Calculated properties

crystal & symmetry & measured & theory & mean atomic volume [Å³ per atom] \\
\hline
rhombohedral ZnGeBiAs & R3m, #160 & - & r2SCAN+rVV10 & 26.4 \\
Na2Sn(SeO4)2 & R-3m & - & DFT-r2SCAN & 13.4 \\
orthorhombic Fe$_{3}$Rh$_{3}$Sn$_{2}$ & Pmmm, #47 & - & DFT-r2SCAN & 14.8 \\
BeGeP2 & I-42d & - & HSE06+D3 & 16.8 \\
cubic Nd$_{2}$Zr$_{2}$O$_{7}$ & Fd-3m, #227 & volume = 13.86 Å³/atom (diffraction) & r2SCAN+rVV10 & 13.8 \\
tetragonal Mg$_{7}$Hg$_{4}$Zn$_{4}$GeS$_{16}$ & I-4, #82 & - & r2SCANh & 22.8 \\
tetragonal GdMgTl$_{2}$ & P4/mmm, #123 & - & DFT-r2SCAN & 25.3 \\
cubic SnSb$_{12}$O$_{20}$ & I23, #197 & - & DFT-r2SCAN & 15.2 \\
cubic SrTiO$_{3}$ & - & volume = 11.85 Å³/atom (diffraction) & r2SCAN+U+rVV10 & 11.9 \\
C40 TiSi2 & P6222 & TiSi2 (Fddd): volume = 14.14 Å³/atom (diffraction) & DFT-PBEsol & 13.8 \\
tetragonal LaHf$_{2}$Ir$_{2}$ & I4/mmm, #139 & - & DFT-r2SCAN & 22.4 \\
triclinic PbMg$_{8}$Cd$_{7}$O$_{16}$ & P-1, #2 & - & r2SCANh & 11.4 \\